AM05 run on monoclinic PbCdMg2SeTe3 (Pm) finished: V/N = 34 Å^3/atom
PBEsol run on trigonal GeSn11 (P31m) finished: V/N = 34 Å^3/atom
PBEsol run on cubic Ir3Cr (Pm-3m) finished: V/N = 13 Å^3/atom
PET-OMAD-S (machine-learned potential) run on tetragonal SnAg2MgSe4 (I-42m), +0.75% biaxial strain in the (110) plane finished: V/N = 27 Å^3/atom
r²SCAN run on cubic WP (Fm-3m) finished: V/N = 15 Å^3/atom [experimental value: WP (Pnma): volume = 14.39 Å³/atom (diffraction)]
PET-MAD-S 1.6 (machine-learned potential) run on orthorhombic La2BaO4 (Cmcm), -0.75% uniaxial strain along [100] finished: V/N = 18 Å^3/atom
r2SCAN+rVV10 run on monoclinic Sn4Mg3GeO8 (Pm) finished: V/N = 16 Å^3/atom
PBEsol run on monoclinic Ti4Si3Ge (P2/m), +4.5% uniaxial strain along [100] finished: V/N = 15 Å^3/atom
MACE-MPA-0 (machine-learned potential) run on AuCu3-type Sn3U (remark: not the ground state) finished: V/N = 25 Å^3/atom [experimental value: volume = 24.38 Å³/atom (diffraction)]
GFN1-xTB (tight binding) run on Ni2Co3RuSi4 (C2/m) finished: V/N = 13 Å^3/atom
PET-MAD-S 1.6 (machine-learned potential) run on Ga2AlBP3Sb (P3m1), -0.75% biaxial strain in the (0001) plane finished: V/N = 20 Å^3/atom
PBEsol run on orthorhombic AlCuAu2Te4 (Aem2) finished: V/N = 28 Å^3/atom
vdW-DF3-opt1 run on cubic Ni2GeS4 (Fd-3m), +1.5% biaxial strain in the (001) plane finished: V/N = 17 Å^3/atom
r2SCAN+rVV10 run on tetragonal Bi3Ba6Se2 (I4/mmm) finished: V/N = 46 Å^3/atom
PET-OMat-S (machine-learned potential) run on tetragonal Pb2BeMgP4 (I-4) finished: V/N = 24 Å^3/atom
r²SCAN run on tetragonal UK2O4 (I4/mmm) finished: V/N = 18 Å^3/atom [experimental value: volume = 17.62 Å³/atom (diffraction)]